Simulation summary

| crystal | symmetry | system | method | remark | result | expt. |
|---|---|---|---|---|---|---|
| LaRh₃B₂ | P6/mmm, #191 | - | r²SCAN | - | EFG Vzz (La) 34.8 ×10²¹ V/m²; ηQ(La) 0.00; magnitude of e²qQ/h at the La site 173 MHz; La NQR frequency ν_NQR (highest line) 37.2 MHz; EFG Vzz (Rh) -4.35 ×10²¹ V/m²; ηQ(Rh) 0.29 | - |
| AgAuSn₂ | P2₁/m, #11 | - | r²SCAN | - | C_abs/V of a small sphere in water (400–700 nm) 12 μm²/μm³; C_abs/V of a small sphere in water (700–1350 nm) 2.6 μm²/μm³ | - |
| Be₂GeSiP₄ | I4̄, #82 | - | r²SCAN | - | elastic tensor component C11 169 GPa; elastic tensor component C12 57.5 GPa; elastic tensor component C13 58.5 GPa; elastic tensor component C33 172 GPa; elastic tensor component C44 88.6 GPa; elastic tensor component C66 88.1 GPa | - |
| HfNbO₄ | I4₁md, #109 | - | r²SCAN | - | ab-plane hole mass 2.1 m_0; effective mass of holes in the c direction 36 m_0 | - |
| Sr₂Cu₄AuSb₃ | P4̄m2, #115 | - | r²SCAN | - | unscreened Drude plasma frequency ħω_p 3.84 eV; minimum unscreened ħω_p over polarizations 2.14 eV; lowest plasmon frequency 12.87 eV; solar absorptance at zero transmittance 50 %; visible light transmittance of a 10 nm film 36 %; width of the hyperbolic frequency range 0.12 eV | - |
| PaCo₂Ir | P4/mmm, #123 | - | r²SCAN | - | volume 14.9 Å3/atom | - |
| K₃CrPu₃S₈ | R3̄m, #166 | - | r2SCAN+rVV10 | - | net magnetization 1.13 μ_B/atom | - |
| Cd₃AsIBr₂ | Pm, #6 | - | r2SCAN+rVV10 | - | number of electrons in occupied 4d states per Cd atom 10; DOS-weighted average of E − E_VBM over occupied Cd 4d states -8.22 eV; number of electrons in occupied 4s states per As atom 1.8; DOS-weighted average of E − E_VBM over occupied As 4s states -10.04 eV; number of electrons in occupied 4p states per As atom 4.5; DOS-weighted average of E − E_VBM over occupied As 4p states -1.49 eV | - |
| Mn₃Pd₁₂Te | P4/mmm, #123 | - | r²SCAN | - | manganese 3d density of states at the Fermi energy per eV per manganese atom 0.17; palladium 4d density of states at the Fermi energy per eV per palladium atom 0.69; tellurium 5s density of states at the Fermi energy per eV per tellurium atom 0.028; tellurium 5p density of states at the Fermi energy per eV per tellurium atom 0.69 | - |
| Na₂LiAlAs₂ | Cmce, #64 | - | r²SCAN | - | energy offset between the first and second valence bands 0.00 eV | - |
| ScZrGe2 | Amm2 | - | r²SCAN | - | absorptive part of the interband relative permittivity at 3 eV 15; absorptive part of the interband relative permittivity at 5 eV 12 | - |
| TmCuGe | P6₃/mmc, #194 | - | r²SCAN | - | EFG Vzz (Cu) 6.53 ×10²¹ V/m²; ηQ(Cu) 0.00; magnitude of e²qQ/h at the Cu site 34.7 MHz; Cu NQR frequency ν_NQR (highest line) 17.4 MHz; EFG Vzz (Ge) 0.92 ×10²¹ V/m²; ηQ(Ge) 0.00 | - |
| Sc₃MgAg₂ | P4/mmm, #123 | - | r²SCAN | - | formation energy from the elements -0.18 eV per atom | - |
| Sr₂Bi | I4/mmm, #139 | - | r2SCAN+rVV10 | - | EFG Vzz (Bi) -8.40 ×10²¹ V/m²; ηQ(Bi) 0.00; magnitude of e²qQ/h at the Bi site 85.7 MHz; Bi NQR frequency ν_NQR (highest line) 14.3 MHz | - |
| TmAcW2N6 | C2/c | - | HSE | 4f levels left out | calculated Eg^dir 3.45 eV; calculated energy gap including spin-orbit interaction 3.22 eV; calculated lowest direct energy gap with spin–orbit effects 3.40 eV | - |
| Cu₂MnAlTe₄ | I4̄2m, #121 | - | HSE | - | calculated energy gap for one spin direction 2.19 eV | - |
| PrPdHg | P6̄2m, #189 | - | r²SCAN | - | DOS at the Fermi level (SOC included) 0.66 per eV per atom | - |
| Ni₂₄Pt₅ | I4̄3m, #217 | - | r²SCAN | - | magnetization 0.68 T; spin polarization at the Fermi level -75 % | - |
| ZrIr₂ | I4₁/amd, #141 | - | r²SCAN | - | volume 16.2 Å3/atom | ZrIr2 (Fd-3m): volume 16.61 Å³/atom (diffraction) |
| BaAu₃Ga | P4/nmm, #129 | - | r²SCAN | - | number of electrons in occupied 4p states per Ga atom 2.8; occupied Ga 4p band center relative to the Fermi level -3.09 eV | - |
| CsCuSb₂Cl₈ | P1̄, #2 | - | r2SCAN+rVV10 | - | shortest Cu–Cl bond length 2.11 Å; shortest Sb–Cl bond length 2.37 Å; shortest Cs–Cl bond length 3.56 Å | - |
| Sr2RuRhSi2 | P-4m2 | 99Ru Mössbauer spectrum | r²SCAN | - | Ru isomer shift relative to Ru metal -0.33 mm/s; Mössbauer quadrupole coupling of ruthenium 0.36 mm/s; EFG Vzz (Ru) 4.62 ×10²¹ V/m²; ηQ(Ru) 0.00 | - |
| Zr₄AlN₂ | Cmcm, #63 | - | r²SCAN | - | absorptive part of the interband relative permittivity at 3 eV 13; absorptive part of the interband relative permittivity at 5 eV 7.5 | - |
| Ag₂CuZnF₆ | P2₁/c, #14 | - | r²SCAN | - | band gap pressure coefficient -42.2 meV/GPa; calculated bandgap volume deformation potential αV 3.36 eV; calculated slope of the minimum direct gap vs. ln(V/V0) 2.97 eV; relative change in magnetic moment per unit volumetric strain, (dM/M)/(dV/V) 0.10; K 79.6 GPa | - |
| Sm2UO6 | Immm | - | r2SCAN shifted to the HSE06 gap | 4f levels left out | photon energy at which the direct absorption coefficient reaches 1 μm⁻¹ 3.72 eV; calculated absorption threshold measured from the band-gap energy 0.60 eV; photon energy at which the direct absorption coefficient reaches 10 μm⁻¹ 3.96 eV; direct contribution to the absorption coefficient at 589 nm 0.00 per μm; ideal solar conversion efficiency of a 0.5 micron thick PV cell without phonon-assisted absorption 0.9 % | - |
| TlAgCu₂Br₄ | I222, #23 | - | r2SCAN+rVV10 | - | mh* (∥ b) 0.88 m_0; mh* along a 1.5 m_0; effective mass of holes in the c direction 2.3 m_0 | - |
| Tl₂BeGeS₄ | I4̄, #82 | - | r²SCAN | - | number of electrons in occupied 3p states per S atom 4.5; DOS-weighted average of E − E_VBM over occupied S 3p states -2.66 eV | - |
| Au₆Sn₂Sb | C2/m, #12 | - | r²SCAN | - | volume 20.6 Å3/atom | - |
| TmTiGe | P4/nmm | - | r²SCAN | - | shortest Ti–Ge bond length 2.75 Å; shortest Tm–Ge bond length 2.93 Å | - |
| Ca₂Zn₂P₃ | C2/m, #12 | - | r2SCAN with spin–orbit coupling | - | spin-splitting energy ΔE (VB) 0.00 meV; linear-in-k valence-band spin-splitting parameter 0.00 eV Å; conduction band spin-splitting energy 0.00 meV; linear spin-splitting coefficient of the conduction band 0.00 eV Å | - |
| Sc2SbP | P63/mmc | - | r²SCAN | - | Fermi-level density of states 0.23 per eV per atom | - |
| CaYRhGa | Amm2 | - | r²SCAN | - | bulk modulus K 62 GPa | - |